With PBEsol, we obtain for lithium scandium palladium germanide (LiScPdGe) (P-43m, no. 215) (biaxially strained by -1% in the (111) plane) a mean atomic volume of 15.8 Å3/atom.

Calculations on PtNi2Sn4 (R-3m) with r²SCAN yield a mean atomic volume of 19.1 Å3/atom.

With HSE06, we obtain for Mo2Al3 (I4/mmm) (-2.4% biaxial strain in the (001) plane) a mean atomic volume of 14.8 Å3/atom.

Calculations on Ag₂MgCl₂Br₂ (Cmmm, no. 65) with r²SCAN yield a mean atomic volume of 24.8 Å3/atom.

Calculations on K₂BaMnV₂O₈ (P-3m1, no. 164) (biaxially strained by +1% in the (11-20) plane) with PBEsol yield a mean atomic volume of 14.6 Å3/atom. In experiments on unstrained K2BaMnV2O8 (P-3m1), the volume is 15.02 Å³/atom (293 K, diffraction).

Calculations on intermetallic Y₃MnAl₃Ga₂ (P-62m, no. 189) with optPBE-vdW yield a mean atomic volume of 20.2 Å3/atom.

Calculations on intermetallic MnRuFeAl (F-43m, no. 216) with MACE-MPA-0 (machine-learned potential) (remark: not the ground state) yield a mean atomic volume of 12.9 Å3/atom.

With OFR2, we obtain for intermetallic Pd₇In (I4/mmm, no. 139) (under an applied pressure of 2.5 GPa) a mean atomic volume of 14.9 Å3/atom.

With HSE12s, we obtain for MnNiTe2O8 (P-3m1) (remark: doubtful: the run may have ended in a false, metastable or unconverged electronic or spin state) a mean atomic volume of 12.9 Å3/atom.

With SevenNet-l3i5 (machine-learned potential), we obtain for Ga₃P₂As (Immm, no. 71) a mean atomic volume of 17.8 Å3/atom.

Calculations on Li₂TeF₆ (P-31c, no. 163) with PBEsol yield a mean atomic volume of 12.1 Å3/atom.

With PBEsol, we obtain for Sc3RhIr2Ge3 (Amm2) a mean atomic volume of 16.1 Å3/atom.

Calculations on 15R-zinc sulphide (R3m, no. 160) with PET-OMat-S (machine-learned potential) yield a mean atomic volume of 20.2 Å3/atom. In experiments on it, the volume is 19.85 Å³/atom (15-layer polytype, diffraction).

With r²SCAN, we obtain for Ta2Hf5 (C2/m) a mean atomic volume of 21.0 Å3/atom.

With PBEsol, we obtain for scandium silver oxide (ScAg₂O₄) (I4₁/a, no. 88) (biaxially strained by -2% in the (001) plane) a mean atomic volume of 11.1 Å3/atom.

Calculations on lead cadmium sulfide (Pb₃CdS₄) (P4/mmm, no. 123) (ordered, space group P4/mmm) with r²SCAN yield a mean atomic volume of 25.3 Å3/atom.